Bi2GeO5 (Cmc21): calculated and measured properties

Volume: lab: 14.46 Å³/atom (diffraction) | calculated: SG4 14.4 Å³/atom; PET-MAD-S 1.6 (machine-learned potential) 14.71 Å³/atom; HSE06 14.87 Å³/atom; GGA-PBEsol 14.41 Å³/atom; PET-OMAD-S (machine-learned potential) 14.41 Å³/atom; r2SCAN+D4 14.44 Å³/atom; GGA-PBE 15.24 Å³/atom; MACE-MPA-0 (machine-learned potential) 15.24 Å³/atom; r2SCAN+rVV10 14.34 Å³/atom; r²SCAN 14.65 Å³/atom; MACE-MPA-0+D3(BJ) (machine-learned potential) 14.68 Å³/atom